Simulation summary

Compound  Space group  System  Method  Remark  Result  experiment
monoclinic Zn2YIn3Ge2N8  C2, monoclinic  -  PBEsol  -  onset of strong absorption (10 per μm) 2.451 eV; reflectance at 589 nm 22.94 %; refractive index at 589 nm 2.798; extinction coefficient at 589 nm 0.313; refractive index at 193 nm 2.156; extinction coefficient at 193 nm 1.555  -
triclinic K2Sb2STeSe2  P1, triclinic  -  PBEsol  -  volume 33 Å³ per atom  -
monoclinic NiVO4  C2/m, monoclinic  -  r2SCAN  -  formation energy -1.9 eV per atom  -
Ca2SnO4  Imma  Pb substituting for Sn, 1 in 4  r2SCAN+rVV10  -  substitution energy 2.6 eV  -
Sn3Te2S2  C2/m  -  rev-vdW-DF2  without LO-TO splitting  highest zone-center phonon 230 cm⁻¹  -
(0 0 1) orthorhombic Pd2In surface  Pnma, orthorhombic  8.2 Å film  PET-OMAD-S (machine-learned potential)  -  surface energy 1.4 J/m²  -
(0 1 0) orthorhombic Cu2NiO3 surface  Pmmn, orthorhombic  14.0 Å film  PBEsol  not the ground state  magnetic moment 0.3 μB per atom  -
tetragonal ZnLaSn  I4/mmm, tetragonal  -  r2SCAN  -  shear modulus (Hill average) 32.79 GPa; Young's modulus (Hill average) 82.73 GPa; Poisson's ratio (Hill average) 0.261; longitudinal speed of sound in a polycrystal 3.876 km/s; transverse speed of sound in a polycrystal 2.203 km/s; elastic Debye temperature 244.7 K  -
tetragonal Pd8Zn2Se  P4/mmm, tetragonal  neutral selenium-site vacancy, 44-atom cell  r2SCAN  -  mean outward shift of the defect site's first shell of neighbours -0.111 Å; largest shift of a host atom 0.123 Å  -
cubic Sn4Te3Se  Pm-3m, cubic  -  mBEEF  -  formation energy -0.2 eV per atom  -
SrTiN2  P4/nmm  (100) surface, 9.6 Å film  HSE06  -  calculated band gap 2.6 eV  bulk SrTiN2 (P4/nmm): band gap = 1.63 eV (polycrystal, optical absorption edge)
SrAs  Immm  neutral As vacancy, 32-atom cell  HSE06  -  calculated widest gap near the Fermi level 0.512 eV; calculated gap between filled and empty levels 0.000 eV  -
Sc4AuSe3  P2/c  neutral H interstitial, 32-atom cell, from the pure elements  LDA  doubtful: it includes the strain energy of another functional's geometry  formation energy -0.3 eV  -
monoclinic Zn2SnAs3  Cc, monoclinic  neutral zinc-site vacancy (site 1 of 2), 36-atom cell, from the pure elements  r2SCAN  -  formation energy 0.7 eV  -
rhombohedral Nb2Mo2O11  R-3m, rhombohedral  free-standing 2D crystal, 2 layers  r2SCAN+D3(BJ)  -  ionization energy 9.1 eV  -
rhombohedral Ga7P3As4  R3m, rhombohedral  neutral arsenic-site vacancy (site 2 of 4), 42-atom cell  r2SCAN  doubtful: the moment doesn't fit the electron count, so bands are partly filled on this k-mesh  net spin moment of the cell 0.625 μB; largest spin moment on one atom 0.062 μB  -